1. MnOs2 (space group Cmcm): r2SCAN meta-GGA B$_{0}$ 280 GPa
2. Co2Pt5Cu2 (space group P-3m1): r2SCAN meta-GGA volume 13.7 Å³ per atom
3. Ti$_{23}$N$_{30}$ (space group C2/m): r2SCAN meta-GGA volume 10.5 Å³ per atom
4. Tl$_{2}$ZnCl$_{4}$ (space group Pnma): HSE06 hybrid DFT theoretical minimum direct energy gap 5.05 eV, theoretical E$_{gap}$ with SO coupling 4.70 eV
5. TaMoN (space group P4/nmm), neutral vacancy on the nitrogen sublattice: r2SCAN meta-GGA vacancy-induced change in total magnetic moment 0.00 Bohr magnetons
6. Mg$_{31}$SnTe$_{24}$S$_{8}$ (space group Cmm2): HISS theoretical E$_{g}$ (HISS) 1.54 eV
7. GaAl$_{2}$Se$_{2}$S$_{2}$ (space group P-3m1): r²SCAN+rVV10 ρ 3.72 g/cm³, energy above the convex hull of competing phases 47 meV atom⁻¹, cohesive energy E$_{c}$ 4.13 eV/atom
8. CeBiOS$_{2}$ (space group R-3m): r²SCAN+rVV10 volume 22.5 Å³ per atom
9. ThPS (space group P4/nmm): r²SCAN+rVV10 ρ 7.64 g/cm³, energy above the convex hull of competing phases 15 meV atom⁻¹, cohesive energy E$_{c}$ 6.11 eV/atom, density of states at the Fermi level 0.31 per eV per atom
10. Mn$_{8}$AlSi$_{7}$N$_{16}$ (space group I-4), neutral vacancy on the nitrogen sublattice, N-rich: r2SCAN meta-GGA E$_{f}$ 2.81 eV
11. K15N16O16BrF32 (space group P1): r²SCANh ρ 2.28 g/cm³
12. CsCuTeS$_{3}$ (space group P2$_{1}$3): r²SCAN+rVV10 ρ 3.80 g/cm³, energy above the convex hull of competing phases 53 meV atom⁻¹, cohesive energy E$_{c}$ 3.27 eV/atom
13. Mg$_{24}$CrV$_{5}$O$_{30}$ (space group P1): r²SCAN+U volume 9.5 Å³ per atom
14. ScHf$_{6}$Pt$_{7}$Ge$_{7}$ (space group R3): r2SCAN meta-GGA ρ 12.24 g/cm³, energy above the convex hull of competing phases 16 meV atom⁻¹, cohesive energy E$_{c}$ 6.26 eV/atom, density of states at the Fermi level 0.26 per eV per atom
15. WMnIr$_{6}$ (space group P-6m2): r2SCAN meta-GGA rms Fermi velocity 3.80 10⁵ m/s, plasma frequency along the a axis 3.29 eV, plasma energy along the b direction 3.29 eV, c-axis plasma frequency 4.46 eV
16. Y$_{5}$Ni$_{2}$Bi (space group I4/mcm): r2SCAN meta-GGA net spin moment 0.00 μ_B/atom
17. Ba$_{2}$PdH$_{4}$ (space group I4/mmm), neutral vacancy on the barium sublattice, Ba-rich: r²SCAN+rVV10 E$_{f}$ 3.79 eV
18. NaMo$_{3}$Se$_{3}$ (space group P6$_{3}$/m): the study of doping limits (r²SCAN+rVV10, against HSE06's band edges) p-type dopability limit above the valence band edge -1.68 eV, E$_{CBM}$ − E$_{pin}$ for n-type doping -0.18 eV
19. BiBAsO$_{3}$(BO$_{3}$) (space group P2$_{1}$3): DD-r²SCANH with spin-orbit coupling E$_{g}$^dir − E$_{g}$ (DD-r2SCANH) 0.03 eV
20. Sc$_{3}$V$_{7}$C$_{8}$ (space group R-3m): r2SCAN meta-GGA net spin moment 0.00 μ_B/atom
21. Sr$_{3}$Ge$_{2}$Te$_{6}$ (space group R-3c): HSE06 hybrid DFT net spin moment 0.00 μ_B/atom
22. α-ZnSO$_{4}$: HSEsol enthalpy of formation -1.60 eV/atom [measured: formation enthalpy = -980.1 kJ/mol (powder, 298.15 K, calorimetry)]
23. Be$_{2}$Si$_{2}$As$_{3}$P (space group C2): HSE06 with spin-orbit coupling where it matters, averaged at 300 K, over all directions direction-averaged hole mass from HSE06 0.42 m0
24. Ti$_{2}$ReNi$_{2}$Ga (space group P-3m1): RPBE (remark: −1.81 eV on another face) ΔE_CO* (RPBE) -1.48 eV